- Ag₂ZnHgAs₂S₆ in P1, constrained to the Ag₂CdHgAs₂S₆ lattice: HSE06@PBE calculated smallest direct gap 2.535 eV
- indium aluminum nitride (InAl₅N₆) in P3m1, (0001)-plane biaxial strain: -0.8%: HSE06@PBE calculated smallest direct gap 2.700 eV
- GaAlAs2 in R3m: HSEsol calculated smallest direct gap 1.814 eV
- lead hafnium titanium oxide (Pb₂HfTiO₆) in I4/m, (001)-plane biaxial strain: -1.5%: PW91 calculated smallest direct gap 2.310 eV
- ScAlN2 in P4/mmm, +1.6% biaxial strain in the (100) plane, other dimensions held: r2SCAN+D3(BJ) calculated smallest direct gap 1.095 eV
- defect chalcopyrite CdGa₂Se₄ in I-4: HSE06@PBE calculated smallest direct gap 2.276 eV [experiment: smallest direct gap 2.32 eV (thiogallate, 300 K, allowed transition, optical)]
- GaAlBN₃ in P-3m1: DFT-LDA calculated smallest direct gap 1.635 eV
- SiGe in R3m, (0001)-plane biaxial strain: +1%: GW (G0W0@PBE) calculated smallest direct gap 0.842 eV
- Nb3SeI7 in P63mc, at 2 GPa: r2SCAN+D3(BJ) calculated smallest direct gap 0.699 eV
- potassium lanthanum tin oxide (KLaSn₂O₆) in I-42m, (001)-plane biaxial strain: -2.25%: HSE06@PBE calculated smallest direct gap 3.710 eV
- Cd4Se3Te in P3m1, +3% uniaxial strain along [0001]: r2SCAN meta-GGA calculated smallest direct gap 0.397 eV
- B₅AlN₆ in R3: GW (G0W0@PBEsol) calculated smallest direct gap 7.219 eV
- barium calcium fluoride (BaCaF₄) in P4/mmm, (001)-plane biaxial strain: +2%: r2SCAN meta-GGA calculated smallest direct gap 6.995 eV
- MgSiN₂ in P-6m2: GGA-PBE (remark: doubtful: the gap is so narrow that the bands may be crossed or inverted) calculated smallest direct gap 0.484 eV [experiment: MgSiN2 (Pna21): smallest direct gap 6.35 eV (film, optical transmittance)]
- rubidium lutetium oxide (RbLuO₂) in R-3m: GGA-PBEsol calculated smallest direct gap 3.179 eV
- wurtzite BAs in P63mc, -1.2% biaxial strain in the (0001) plane: r2SCAN meta-GGA calculated smallest direct gap 2.758 eV [experiment: unstrained BAs (F-43m): smallest direct gap 4.12 eV (298 K, ellipsometry)]
- Ruddlesden-Popper Sr₂SnO₄ in I4/mmm, (001)-plane biaxial strain: +0.75%: HSE06@PBE calculated smallest direct gap 4.455 eV [experiment: unstrained Sr2SnO4 (Cmce): optical gap 4.6 eV (roughly, at an unstated temperature, by optical absorption)]
- lithium niobium bismuth oxide (Li₂NbBiO₆) in R3, (0001)-plane biaxial strain: -2%: PBE0@PBE calculated smallest direct gap 3.758 eV
- barium calcium tin oxide (BaCaSn₂O₆) in P4/mmm: PBE0@PBE calculated smallest direct gap 3.919 eV
- Ge₃Si in C2/m, ε_[001] = +3%, uniaxial: GGA-PBEsol (remark: doubtful: the gap is so narrow that the bands may be crossed or inverted) calculated smallest direct gap 0.071 eV
- GeBi₃SbS₇ in P3m1: PBE0@PBE calculated smallest direct gap 1.535 eV
- Ruddlesden-Popper Sr₂HfO₄, (100)-plane biaxial strain: -0.8%: HSE06@PBE calculated smallest direct gap 5.607 eV
- WSSe in P-6m2: PBE+D3(BJ) calculated smallest direct gap 0.990 eV [experiment: WSSe (alloy, P63/mmc): optical gap 1.77 eV (1 layer, micro-photoluminescence peak)]
- magnesium cadmium zinc oxide (MgCd₂Zn₃O₆) in P3m1, (0001)-plane biaxial strain: -1%: PBE+D3(BJ) calculated smallest direct gap 0.254 eV
- lutetium tantalum niobium oxide (Lu₂TaNbO₈) in C222, pressurized to 3 GPa: HSE06@PBE calculated smallest direct gap 4.323 eV
- cesium lutetium titanium oxide (CsLuTi₂O₆) in Amm2, pressurized to 4.5 GPa: HSE06 hybrid DFT calculated smallest direct gap 4.334 eV
- GeSi5 in Imm2, at 4 GPa: r2SCAN meta-GGA calculated smallest direct gap 1.194 eV
- tin silicide (SnSi₉) in I-4, constrained to the GeSi₉ lattice: GFN1-xTB (tight binding) calculated smallest direct gap 0.798 eV
- tantalum niobium vanadium oxide (TaNb₂VO₁₀) in Pm: HSE06 hybrid DFT calculated smallest direct gap 3.324 eV
- Cd₃ZnSe₂Te₂ in Cm, ε_[001] = -3%, uniaxial: DFT-LDA calculated smallest direct gap 0.509 eV
- orthorhombic KNbO₃: PBE0 (remark: doubtful: the cell may not be fully relaxed) calculated smallest direct gap 4.970 eV
- Si₂N₂O in Cmc2₁: HSE06 hybrid DFT calculated smallest direct gap 6.443 eV